{"compound": "gamma′-Fe4N", "space_group": "Pm-3m", "method": "AM05", "a [Å]": 3.677, "measured": "a = 3.803 Å (cubic)"}
{"compound": "rhombohedral chromium tribromide", "method": "HSE06+D3", "remark": "D3 may have made this false", "a [Å]": 6.262, "c [Å]": 17.997, "measured": "a = 6.26 Å (hR8)"}
{"compound": "ErPt3", "space_group": "Pm-3m", "method": "B3LYP", "a [Å]": 4.138, "measured": "a = 4.05 Å (ordered Cu3Au type)"}
{"compound": "magnesite (MgCO3)", "space_group": "R-3c", "method": "rev-vdW-DF2", "a [Å]": 4.664, "c [Å]": 14.994, "measured": "a = 4.633, c = 15.016 Å (magnesite, synthetic)"}
{"compound": "Re4Si7", "space_group": "Cm", "method": "PBE", "a [Å]": 23.268, "lattice parameter b [Å]": 3.158, "c [Å]": 8.339, "β [degrees]": 92.80}
{"compound": "ferroelectric lithium niobate", "method": "AM05", "a [Å]": 5.152, "c [Å]": 13.869, "measured": "a = 5.15, c = 13.86 Å (hexagonal, single crystal)"}
{"compound": "MgCu2", "space_group": "Fd-3m", "method": "vdW-DF2", "a [Å]": 7.214, "measured": "a = 7.01 Å (MgCu2 type (C15))"}
{"compound": "CsInCl3", "space_group": "I4/m", "method": "optB86b-vdW", "a [Å]": 16.912, "c [Å]": 11.015}
{"compound": "Cs3Cu2I5", "space_group": "Pnma", "method": "HSE06", "a [Å]": 10.398, "lattice parameter b [Å]": 11.784, "c [Å]": 14.751, "measured": "a = 10.147, b = 11.675, c = 14.386 Å (diffraction, on the paper's own axes)"}
{"compound": "Ru2TiGe", "space_group": "Fm-3m", "method": "rVV10", "a [Å]": 6.124, "measured": "a = 6.034 Å (polycrystal, 300 K, powder X-ray diffraction)"}
{"compound": "cubic Cs2KMnF6", "method": "optB86b-vdW", "a [Å]": 9.028, "measured": "a = 9.067 Å (single crystal, single-crystal X-ray diffraction)"}
{"compound": "B1 tantalum carbide", "method": "vdW-DF3-opt2", "a [Å]": 4.459, "measured": "a = 4.446 Å (NaCl type (B1))"}
{"compound": "B2 LuIr", "method": "r²SCAN", "a [Å]": 3.335, "measured": "a = 3.33 Å (CsCl type)"}
{"compound": "scheelite-type BaWO4", "space_group": "I41/a", "method": "r²SCAN", "a [Å]": 5.662, "c [Å]": 12.741, "measured": "a = 5.64, c = 12.689 Å (tetragonal)"}
{"compound": "rock-salt ScN", "space_group": "Fm-3m", "method": "B3LYP", "a [Å]": 4.522, "measured": "a = 4.51 Å (rock-salt)"}
{"compound": "double perovskite tricalcium tungstate", "method": "revPBE+D3", "a [Å]": 5.530, "lattice parameter b [Å]": 5.819, "c [Å]": 9.708, "β [degrees]": 124.49, "measured": "a = 5.54, b = 5.79 Å (powder XRD, on the paper's own axes)"}